Benchmark for LaMnO3 (R-3c)

Lattice constant a
- calculated, r²SCAN: 5.567 Å
- calculated, PBE: 5.605 Å
- measured: 5.523 Å (powder XRD)
- measured: 5.501 Å (diffraction)
- measured: 5.536 Å (trigonal R-3c, polycrystal, XRD Rietveld)

Density
- calculated, PBE: 6.592 g/cm³
- calculated, r²SCAN: 6.71 g/cm³
- calculated, r²SCAN+U: 6.65 g/cm³
- measured: 6.785 g/cm³ (trigonal R-3c, polycrystal, XRD Rietveld)

Lattice constant c
- calculated, r²SCAN: 13.38 Å
- calculated, PBE: 13.44 Å
- measured: 13.488 Å (rhombohedral perovskite)